formula, symmetry, case, theory, remark, result, measured
TiSTe, No. 156, -, DFT (LDA), -, density of states within about 0.2 eV of the Fermi energy 0.466 states/eV per atom, -
BiScIn, No. 129, -, DFT-HSE06, -, theoretical E_g 0.0 eV, -
Ag6Rh, No. 139, -, DFT-PBEsol, without LO-TO splitting, top zone-centre optical mode 201 cm⁻¹, -
C2H7NS, No. 9, at 3 GPa, rVV10, -, theoretical direct band gap 3.913 eV, -
BiAgTe2, No. 123, -, vdW-DF3-opt2, doubtful: it includes the strain energy of another functional's geometry, energy relative to the R3m phase -81.77 meV per atom, -
Au3La3AsP2H3, No. 146, -, DFT-r2SCAN, -, direction-averaged hole mass m_h (harmonic mean) 0.250 m_0; modulus of rigidity (Hill average) 47.96 GPa; VRH Young's modulus 121.6 GPa; c11 182.2 GPa; c12 65.75 GPa, -
CrB-type MnB, -, under biaxial strain of +1.6% in the (010) plane, PET-OMat-S (machine-learned potential), -, strain energy per atom 7.095 meV per atom; half-trace of the in-plane stress tensor (compression negative) 7.917 GPa, -
MgCd2ZnS4, P-42m, -, PET-MAD-S 1.6 (machine-learned potential), -, c44 31.09 GPa; Poisson's ratio from the Hill-averaged bulk and shear moduli 0.352; polycrystalline P-wave velocity 4.799 km s⁻¹; polycrystalline shear wave velocity 2.295 km s⁻¹; Debye temperature from elastic wave velocities 269.8 K, -
Bi2SnSe2Te2, No. 119, -, DFT-HSE06, -, theoretical E_g 0.0 eV, -
Ag, Im-3m, at 2 GPa, DFT-PBEsol, -, atomic volume 16 Å^3/atom, Ag (Fm-3m) at ambient pressure: volume = 17.06 Å³/atom (diffraction)
Hg4CdSe2Te3, No. 12, -, DFT-PBEsol, -, formation energy per atom -0.1 eV atom⁻¹, -
Be2KBO3H2, No. 155, at the lattice parameters of KBe2BO3F2, SCAN, -, direction-averaged hole mass m_h (harmonic mean) 2.018 m_0, -
TiGaInScO6, No. 146, at the lattice parameters of ScInGaCrO6, DFT (LDA), -, net magnetic moment μ 0.1 μB/atom, -
AlCo2Si2, No. 164, shear strain of +2.25% between the [1-100] and [11-20] directions, DFT-PBEsol, -, density of states within about 0.2 eV of the Fermi energy 0.294 states/eV per atom; strain energy per atom 2.215 meV per atom; σ_shear 2.613 GPa, -
ZnGeAs2, No. 160, -, PET-OMAD-S (machine-learned potential), -, formation energy per atom -0.1 eV atom⁻¹, ZnGeAs2 (I-42d): formation enthalpy = -73.2 kJ/mol
B1 CdSe, -, uniaxial strain ∥ [001]: +1.5%, DFT-PBEsol, -, density of states within about 0.2 eV of the Fermi energy 0.300 states/eV per atom; mean magnitude of the group velocity on the Fermi surface 4.229 10⁵ m/s; strain energy per atom 1.235 meV per atom; uniaxial stress (tension positive) 1.325 GPa, -